Calculated properties

Crystal & Space group & Functional & Remark & Result & measured \\
\hline
hcp hafnium metal & P6$_{3}$/mmc, no. 194 & RPBE & - & isotropic shear modulus 55.8 GPa; isotropic Young's modulus 142 GPa; isotropic Poisson's ratio 0.269; elastic constant C11 175 GPa; elastic constant C12 65.9 GPa; elastic constant C13 62.3 GPa & shear modulus 56 GPa (293 K), Young's modulus 137.88 GPa (hcp), Poisson's ratio 0.26 (hcp), C11 181 GPa (hexagonal, single crystal, 298 K), C12 77.2 GPa (single crystal, 300 K), C13 66.1 GPa (single crystal, 298 K) \\
B2 ScIr & Pm$\bar{3}$m, no. 221 & vdW-DF-cx & - & formation energy -1.04 eV/atom & formation enthalpy -180 kJ/mol (give or take 0.031, by direct synthesis calorimetry) \\
LiMgVO4 & Cmcm & BLYP & - & electronic permittivity 3.51 & - \\
rock-salt caesium hydride & Fm$\bar{3}$m, no. 225 & rVV10 & - & formation energy -0.26 eV/atom & formation enthalpy -0.29 eV/atom \\
wurtzite CdSe & P63mc & r²SCAN-L & - & lattice constant a 4.356 Å; lattice constant c 7.099 Å & a = 6.05 Å \\
TlAsSe₂ & P2₁/c & DFT-PBEsol & - & calculated least direct gap 0.74 eV & - \\
cubic Pd$_{2}$TiIn & Fm$\bar{3}$m, no. 225 & BLYP & - & net magnetic moment 0.00 μB/atom & - \\
cubic YbB$_{6}$ (ytterbium hexaboride) & Pm$\bar{3}$m, no. 221 & vdW-DF3-opt2 & - & longitudinal speed of sound 6.85 km/s; transverse speed of sound 3.78 km/s; Debye temperature 530 K & Debye temperature 265 K \\
L10 TiRh & - & BLYP & - & lattice constant a 3.002 Å; lattice constant c 3.456 Å & a = 2.95, c = 3.36 Å (tetragonally distorted CsCl type) \\
orthorhombic CaSnO$_{3}$ (calcium metastannate) & Pnma, no. 62 & r²SCAN+rVV10 & - & volume 12.3 Å³/atom & volume 12.42 Å³/atom (diffraction) \\
α-tungsten monoboride & I4$_{1}$/amd, no. 141 & PBE+D3 & - & bulk modulus 361 GPa & bulk modulus 381 GPa (powder, radial X-ray diffraction in a diamond anvil cell to 36 GPa) \\
C14 HfAl$_{2}$ & - & revTPSS & - & volume 16.9 Å³/atom & - \\
orthorhombic ZrGeTe$_{4}$ & Cmc2$_{1}$, no. 36 & DFT-HSE06 & - & calculated band gap 0.95 eV & band gap 0.5 eV (photoresponse onset) \\
tetragonal RbH$_{2}$PO$_{4}$ (rubidium dihydrogen orthophosphate) & I$\bar{4}$2d, no. 122 & DFT-r2SCAN & - & volume 13.0 Å³/atom & RbH2PO4 (Fdd2): volume 13.04 Å³/atom (diffraction) \\
rock-salt europous oxide & - & optB86b-vdW & - & bulk modulus 108 GPa & bulk modulus 107 GPa \\
monoclinic Rb$_{5}$Li$_{6}$B$_{11}$O$_{22}$ & C2, no. 5 & HSEsol & - & calculated least direct gap 6.22 eV & - \\
tetragonal erbium(III) phosphate & - & DFT-PBEsol & the highest polar mode's & TO phonon at Γ 1043 cm⁻¹ & - \\
hcp zinc metal & P6$_{3}$/mmc, no. 194 & DFT-PBE & - & isotropic shear modulus 37.9 GPa; isotropic Young's modulus 95.4 GPa; isotropic Poisson's ratio 0.260; elastic constant C11 168 GPa; elastic constant C12 44.4 GPa; elastic constant C13 48.5 GPa & shear modulus 37.9 GPa, Young's modulus 105 GPa (298 K), Poisson's ratio 0.249 (A3), C11 165 GPa (hcp (Mg type), single crystal), C12 34 GPa (single crystal), C13 50.8 GPa (hexagonal, single crystal) \\
alpha-sodium tetrathioantimonate & - & r²SCAN+rVV10 & - & cohesive energy 3.26 eV per atom & - \\
monoclinic NbS$_{2}$Cl$_{2}$ & C2/m, no. 12 & RPBE & it relaxed far from the starting structure & lattice constant a 6.508 Å; lattice constant b 11.308 Å; lattice constant c 8.659 Å; cell angle β 112.25 degrees & a = 6.278, b = 11.091, c = 6.693 Å (crystal structure determination, on the paper's own axes) \\
monoclinic BeAl$_{6}$O$_{10}$ (beryllium hexaaluminate) & P2$_{1}$/c, no. 14 & vdW-DF-cx & - & volume 8.8 Å³/atom & - \\
ZnB₁₂O₁₄(OH)₁₀ & P2₁/c & BEEF-vdW & - & lattice constant a 11.798 Å; lattice constant b 8.690 Å; lattice constant c 8.824 Å; cell angle β 102.47 degrees & - \\
tetragonal tricadmium diphosphide & - & r²SCANh & - & calculated least direct gap 0.84 eV & band gap 0.5 eV (bulk) \\
corundum-type V2O3 & R-3c & DFT-PBEsol & - & spin moment of V 0.81 μB & ordered moment 1.2 μB (for V) \\
cubic Cr (elemental chromium) & Im$\bar{3}$m, no. 229 & BEEF-vdW & - & lattice constant a 2.889 Å & a = 2.87 Å (bcc, 298 K) \\
1T-nickel ditelluride & - & vdW-DF3-opt2 & - & volume 22.5 Å³/atom & volume 22.94 Å³/atom (diffraction) \\
tetragonal TmPO$_{4}$ (thulium(III) phosphate) & I4$_{1}$/amd, no. 141 & DFT (LDA) & the highest of several in any direction & LO phonon at Γ 1197 cm⁻¹ & - \\
hexagonal tantalum disilicide & - & AM05 & - & net magnetic moment 0.00 μB/atom & - \\
NdAlO3 & R-3c & DFT-HSE06 & - & formation energy -3.40 eV/atom & formation enthalpy -1794.1 kJ/mol (perovskite, 298 K) \\
cubic GdB$_{6}$ (gadolinium hexaboride) & Pm$\bar{3}$m, no. 221 & DFT-PBEsol & - & lattice constant a 4.088 Å & a = 4.13 Å (CaB6 type (D21)) \\
wurtzite zinc monoxide & - & BEEF-vdW & - & bulk modulus 123 GPa & bulk modulus 143.5 GPa (hexagonal, single crystal, 293 K, Reuss value from single-crystal elastic constants) \\
rock-salt YbSe & Fm-3m & vdW-DF2 & - & bulk modulus 45 GPa & bulk modulus 61 GPa (298 K) \\